First-principles data

Sn2OF2 (P42/nmc)
functional: r2SCAN meta-GGA
enthalpy of formation: -1.98 eV per atom

Li (Fm-3m)
functional: DFT-LDA
cell volume per atom: 18.7 Å³/atom
measured: volume 21.35 Å³/atom (diffraction)